Li2La2Ti3O10 (I4/mmm): calculated and measured properties

Band gap: calculated: AM05 2.08 eV; r²SCAN+U 2.75 eV; PBEsol 2.09 eV; HSE06 3.63 eV; PBE 2.13 eV; r²SCAN+rVV10 2.52 eV; r2SCAN 2.57 eV; PBEsol+U 2.65 eV | measured: 3.64 eV (powder)
Lattice constant c: calculated: PBEsol 26.25 Å | measured: 26.56 Å (powder X-ray diffraction)
Lattice constant a: calculated: PBEsol 3.836 Å | measured: 3.83 Å (powder X-ray diffraction)